When Heusler LuPd2In is calculated with PET-OMAD-S (machine-learned potential), the shear modulus (Hill average) is 31.48 GPa, the Young's modulus (Hill average) is 86.54 GPa, the elastic constant C11 is 136.4 GPa, the elastic constant C12 is 104.1 GPa, the elastic constant C44 is 49.03 GPa and the Poisson's ratio (Hill average) is 0.374.

When NbZr2CN2 (space group P3m1) is calculated with PBEsol, the lowest optical phonon at the zone centre (negative if imaginary) is 142.9 cm⁻¹, the resistivity from phonons at 300 K (in the basal plane) is 26.86 μΩ cm, the resistivity from phonons at 300 K (along c) is 22.91 μΩ cm, the electron-phonon coupling constant λ is 0.861 and the electrons' mean free path at 300 K is 4.081 nm.

When rock-salt MgS (space group Fm-3m) (at 5 GPa) is calculated with GW (G₀W₀@PBE), the theoretical smallest direct gap is 5.759 eV.

We ran PBEsol on ordered Sn0.5Si0.5O2 (space group I41/amd) (remark: without LO-TO splitting) and found that its highest zone-center phonon frequency is 983 cm⁻¹.

When NbFeAs (space group F-43m) is calculated with LDA, the theoretical band gap is 0.53 eV.

When ZnHgTe2 (space group P-4m2) is calculated with PET-OMAD-S (machine-learned potential), the bulk modulus is 45 GPa.

When HfNbN2 (space group P-6m2) is calculated with PBEsol, the resistivity times mean free path, ρλ (mean over directions) is 12.96 10⁻¹⁶ Ω m², the resistivity times mean free path, ρλ (in the basal plane) is 17.97 10⁻¹⁶ Ω m², the resistivity times mean free path, ρλ (along c) is 8.325 10⁻¹⁶ Ω m², the Poisson's ratio (Hill average) is 0.259, the longitudinal speed of sound in a polycrystal is 6.880 km/s and the transverse speed of sound in a polycrystal is 3.926 km/s.

We ran LDA on NaN3 (space group R-3m) (+0.8% biaxial strain in the (0001) plane) and found that its theoretical band gap is 3.90 eV.

When rutile-type SiO2 (+1% uniaxial strain parallel to [100]) is calculated with PBEsol, the volume is 7.8 Å³ per atom. Measurements on unstrained SiO2 (P42/mnm) find a volume of 7.75 Å³/atom (diffraction).

We ran Stillinger-Weber (force field) on hexagonal ZnS ((0001) biaxial strain, ε = +2%) and found that its volume is 20.1 Å³ per atom. Experimentally, unstrained ZnS (P63mc) has a volume of 19.81 Å³/atom (diffraction).

We ran PBE on B1 CsH and found that its mean electron effective mass is 0.47 electron masses.

When MgZn2O3 (space group I-4m2) is calculated with WC, the volume is 11.9 Å³ per atom.